First-principles data

formula  symmetry  case  method  remark  result  experimental value
ZnCu2SiTe3S  P1  -  r2SCAN  -  volume 24.2 Å³ per atom  -
rubidium zinc phosphate  P2_1  -  HSE06  -  calculated least direct gap 5.69 eV  -
Nb6Ba4O19 (211) surface  I23  -  band alignment (HSE06, as a correction to r²SCAN+rVV10)  from the mean of two faces 1.6 eV apart; the crystal distorts in a learned potential  limiting barrier from rutile TiO2 by HSE06 -1.31 eV; barrier for holes from rutile TiO2 by HSE06 -1.31 eV; barrier for electrons from rutile TiO2 by HSE06 at the most stable face 0.46 eV  -
Mo3BaTe3  P6_3/m  -  r²SCAN+rVV10  -  magnetic moment 0.00 μB per atom  -
HfSi2O6  C2/c  -  DD-RSH-CAM with spin-orbit coupling  -  calculated excess of the least direct gap over the band gap by DD-RSH-CAM 0.00 eV  -
Sc3AsS  Pnma  -  r2SCAN  -  elongation of the equilibrium shape 1.09; flatness of the equilibrium shape 1.199; share of the equilibrium shape on its main form of face 22 %; mean surface energy of the equilibrium shape 1.03 J/m²; formation energy of a 5 nm particle -1.324 eV per atom; sphericity of the equilibrium shape 0.94  -
Mo6BiY35O72  P1  -  r2SCAN  -  calculated band gap 1.99 eV  -
Ag2InGaS4  I-42m  -  r2SCAN  -  formation energy -0.59 eV per atom  -
GaHf (110) surface  Pbcm  -  r2SCAN  -  surface energy 1.83 J/m²  -
AlSc7La8O24  P-1  -  HSE06  -  calculated band gap with spin-orbit coupling 5.90 eV; density 5.88 g/cm³; energy above competing phases 14 meV/atom  -
Zn4KAs2P  P4/mmm  -  r²SCAN+rVV10  -  bulk modulus 43 GPa  -
Cr3Ni12Zn  P4/mmm  -  r2SCAN  -  largest atomic moment 2.65 μB; magnetisation 0.33 T; size of the spin polarisation at Fermi level 87 %; lead of parallel spins over the best other order 11 meV per magnetic atom  -
IrNiMg (013) surface  Imma  -  r2SCAN  -  work function 4.30 eV  -
Rb2TeCl4  P4/mmm  neutral missing Te atom (V_Te)  r²SCAN+rVV10  -  change of the net moment by a vacancy 0.00 μB  -
violet tungsten oxide  P2/m  -  r²SCAN+U+rVV10  -  volume 13.2 Å³ per atom  volume = 13.16 Å³/atom (diffraction)
Sc2Dy3S7 (20-3) surface  C2/m  -  r2SCAN  -  work function 4.03 eV  -
Bi2Sr  C2/m  -  r²SCAN+rVV10  -  volume 36.9 Å³ per atom  -
scheelite-type scandium vanadate  I4_1/a  -  evGW0 from r²SCAN  -  least direct gap by evGW0 4.55 eV  ScVO4 (I41/amd): optical gap = 3.49 eV (77 K, lowest band of the luminescence excitation spectrum)
HfNb2C2  Immm  (103) surface  RPBE  -  adsorption energy of H by RPBE -0.74 eV  -
Ba4In6O13  Iba2  -  HSEsol  -  magnetic moment 0.00 μB per atom  -
Cu2SnSeS2  Cmc21  -  HSE06  -  calculated least direct gap 0.60 eV; calculated band gap with spin-orbit coupling 0.60 eV  -
Zr5YN4  C2/m  -  r2SCAN  -  bulk modulus 178 GPa  -
beta-gallium(III) selenide  Cc  -  G0W0@r²SCAN (with r²SCAN's spin-orbit coupling added)  -  calculated least direct gap by G0W0 with spin-orbit coupling 2.44 eV; calculated excess of the least direct gap over the band gap by G0W0 with spin-orbit coupling 0.00 eV  -
NiTlS  I4_1/a  -  LDA  -  density 9.22 g/cm³; energy above competing phases 60 meV/atom; states at Fermi level 0.81 per eV per atom  -
Ba2PbAs2O8 (10-11) surface  R-3m  -  r2SCAN  -  surface energy 0.45 J/m²  -
Sc2Se2S  Fddd  -  r²SCAN+rVV10  -  bulk modulus 58 GPa  -
SnNa2Se3  P2_1/c  -  HSE06  -  calculated band gap 2.30 eV  -
Se4N4  C2/c  -  r²SCAN+rVV10  -  shear modulus 8 GPa; Young's modulus 20 GPa  -
MgCrO4  C2/m  -  r2SCAN  -  formation energy -2.26 eV per atom  MgCrO4 (phase not stated): formation enthalpy = -318.3 kcal/mol
ZnPt8Pd2  C2/m  -  r2SCAN  -  magnetic moment 0.00 μB per atom  -
ScFeAl  Cmcm  -  r2SCAN  -  volume 16.2 Å³ per atom  -
Mg3RhSn  Cmcm  (112) surface  PBEsol  -  work function 3.71 eV  -